{"compound": "CsRbCa₂Bi₂", "space_group": "P4mm, #99", "method": "PBEsol", "computed E_gap [eV]": 1.0}
{"compound": "HfNbGe₂", "space_group": "R3̄m, #166", "method": "HSE06", "computed E_gap [eV]": 0.0}
{"compound": "Zn₃Al₃SbAs₂Se₃", "space_group": "Cm, #8", "method": "HSE06", "computed E_gap [eV]": 1.9}
{"compound": "MnAgGa", "space_group": "P6₃/mmc, #194", "method": "HSE06", "computed E_gap [eV]": 0.0}
{"compound": "HfSn₃O₈", "space_group": "P2/m, #10", "method": "HSE06", "computed E_gap [eV]": 3.4}
{"compound": "In₂AlAs₂Sb", "space_group": "P3m1, #156", "method": "PBEsol", "computed E_gap [eV]": 0.0}
{"compound": "Ga₄PAsSb₂", "space_group": "P4̄m2, #115", "method": "HISS+SOC", "computed E_gap [eV]": 0.9}
{"compound": "In₃TePS", "space_group": "P3m1, #156", "method": "r2SCAN", "computed E_gap [eV]": 0.0}
{"compound": "TiCuZnAl", "space_group": "F4̄3m, #216", "method": "HSE06", "computed E_gap [eV]": 0.0}
{"compound": "LaYV₂O₈", "space_group": "I4̄, #82", "method": "SOGGA", "computed E_gap [eV]": 2.8}
{"compound": "Ba₄ZnBi₅", "space_group": "C2/m, #12", "method": "HSE06", "computed E_gap [eV]": 0.0}
{"compound": "IrAgCuGa", "space_group": "F4̄3m, #216", "system": "using the IrPdCuGa cell parameters", "method": "HSEsol+SOC", "computed E_gap [eV]": 0.0}
{"compound": "Ca₂MgTe₃", "space_group": "P3̄m1, #164", "method": "GW (G0W0 from r2SCAN)", "computed E_gap [eV]": 3.2}
{"compound": "Sc₂AlInO₆", "space_group": "P2₁/c, #14", "method": "AM05", "computed E_gap [eV]": 4.3}
{"compound": "Cs₂K₂Cd₄AsP₃", "space_group": "Cm, #8", "system": "at p = 2 GPa", "method": "r2SCAN+SOC", "computed E_gap [eV]": 0.7}
{"compound": "Ba3Sr3As4P2", "space_group": "P-62m", "method": "HSE06", "computed E_gap [eV]": 1.0}
{"compound": "CaMnSiCO₆", "space_group": "R3, #146", "method": "r2SCAN", "computed E_gap [eV]": 2.6}
{"compound": "LiNa₂CuO₂", "space_group": "I4/mmm, #139", "method": "HSE06", "computed E_gap [eV]": 3.4}
{"compound": "Mg₃RhCu₂", "space_group": "P4/mmm, #123", "method": "optPBE-vdW", "computed E_gap [eV]": 0.0}
{"compound": "Ca₂Zn₂OSe₂F₂", "space_group": "I4/mmm, #139", "method": "WC", "computed E_gap [eV]": 2.5}
{"compound": "Ga₂Al₃P₃As₂", "space_group": "Imm2, #44", "method": "PBEsol", "computed E_gap [eV]": 1.3}
{"compound": "BeTe (beryllium telluride)", "space_group": "P4₂/mnm, #136", "system": "uniaxial strain ∥ [110]: +1%", "method": "HISS+SOC", "computed E_gap [eV]": 2.6, "experiment": "unstrained BeTe (F-43m): band gap = 2.8 eV"}
{"compound": "Ti₃Si₄", "space_group": "I4/mmm, #139", "method": "optPBE-vdW", "computed E_gap [eV]": 0.0}
{"compound": "monoclinic copper germanium sulfide", "system": "(001) biaxial strain, ε = -1.5%", "method": "TASK", "computed E_gap [eV]": 0.8, "experiment": "unstrained Cu2GeS3 (Cc): band gap = 1.65 eV (powder, 295 K, quantum-efficiency edge)"}